Calculated properties

Cs₂Ag₄Cl₄IBr (Pm, #6), uniaxial strain ∥ [001]: -2.4%
functional: DFT (PBEsol)
longest distance from Ag to its first shell of neighbours: 2.914 Å
mean transverse strain: 0.637 %

geikielite (MgTiO3) (R-3)
functional: DFT (PBEsol)
elastic constant C33: 267.1 GPa
elastic constant C44: 80.28 GPa
Poisson's ratio (Hill average): 0.280
longitudinal speed of sound in a polycrystal: 8.626 km/s
transverse speed of sound in a polycrystal: 4.766 km/s
elastic Debye temperature: 729.0 K
experiment: longitudinal speed of sound = 8.38 km/s (ilmenite structure, polycrystal), transverse speed of sound = 4.49 km/s (ilmenite structure, polycrystal), Debye temperature = 687 K (from elastic constants, from the density and sound velocities measured by Liebermann)

hcp La (P63/mmc)
functional: DFT (PBE)
remark: doubtful
density of states within about 0.2 eV of the Fermi level: 1.938 states/eV per atom
mean Fermi velocity: 2.897 10⁵ m/s

AuCu₃Sn₄ (C2, #5)
functional: DFT (LDA)
volume: 19 Å³ per atom

In₄TeSe₂S (P3m1, #156)
functional: PBE+D3(BJ)
remark: doubtful
density: 5.402 g/cm³

ordered Hf₀.₇₅Zr₀.₂₅N (Pm-3m, #221)
functional: PET-OMat-S (machine-learned potential)
lowest optical phonon at the zone centre (negative if imaginary): 140.2 cm⁻¹

PtRhCo₂ (R-3m, #166)
functional: MACE-MPA-0 (machine-learned potential)
bulk modulus: 228 GPa

Ti₄CN₃ (Pm-3m, #221)
functional: DFT (r2SCAN)
Poisson's ratio (Hill average): 0.198
longitudinal speed of sound in a polycrystal: 10.47 km/s
transverse speed of sound in a polycrystal: 6.429 km/s
elastic Debye temperature: 991.8 K

ordered W₀.₅Mo₀.₅N (Pmm2, #25)
functional: PET-OMat-S (machine-learned potential)
volume: 10 Å³ per atom

carbon (Fmmm, #69), uniaxial strain ∥ [100]: +2%, transverse dimensions constant
functional: optB88-vdW
remark: without LO-TO splitting
highest zone-center phonon frequency: 1520 cm⁻¹
experiment: C (Fmmm): highest zone-centre phonon = 1584 cm⁻¹ (nanostructure, Raman)

rubidium hexafluoroantimonate (R-3, #148), biaxially strained by -1.2% in the (10-10) plane
functional: AM05
mean electron effective mass: 1.02 electron masses

ZrTaC₂ (P4/mmm, #123)
functional: DFT (PBEsol)
lattice constant a: 3.221 Å
lattice constant c: 4.529 Å
density: 10.47 g/cm³
mean distance to the nearest neighbour: 2.265 Å

CrFe₂B₃ (Amm2, #38)
functional: MACE-MPA-0 (machine-learned potential)
volume: 8 Å³ per atom

MgGa₂P₂ (R-3m, #166), constrained to the MgGa₂As₂ lattice
functional: DFT (r2SCAN)
density of states within about 0.2 eV of the Fermi level: 0.079 states/eV per atom

Cs₂SnGeCl₆ (Pm, #6)
functional: DFT (LDA)
calculated smallest direct gap: 3.084 eV

Ge₂P₂Te, 2D sheet, biaxial in-plane strain ε = -1.2%
functional: r2SCAN+D3(BJ)
density of states within about 0.2 eV of the Fermi level: 0.342 states/eV per atom
energy relative to the unstrained cell: 3.856 meV/atom
mean in-plane stress, positive in tension: -2.314 N/m

Y₂GeSiO₇ (Cm, #8)
functional: MACE-MPA-0 (machine-learned potential)
volume: 14 Å³ per atom

WSiGe (P3₂12, #153)
functional: DFT (PBEsol)
formation energy: -0.1 eV per atom

cadmium metagermanate (R-3c, #167), biaxially strained by +2% in the (0001) plane
functional: DFT (PBEsol)
remark: without LO-TO splitting
highest zone-center phonon frequency: 680 cm⁻¹

Co₂PtCu₄ (R3m, #160)
functional: DFT (PBEsol)
volume: 12 Å³ per atom

LiYTe₂ (R-3m, #166), constrained to the LiSbTe₂ lattice
functional: DFT (PBEsol)
remark: without LO-TO splitting
highest zone-center phonon frequency: 225 cm⁻¹

Mg₂HgZnO₄ (I4mm, #107)
functional: DFT (PBE)
calculated band gap: 0.0 eV

B₅P₃As₂ (R3m, #160)
functional: DFT (r2SCAN)
mean electron effective mass: 0.31 electron masses

Au₂AlSn (P-6m2, #187), uniaxial strain ∥ [0001]: -1.5%
functional: DFT (PBEsol)
volume: 20 Å³ per atom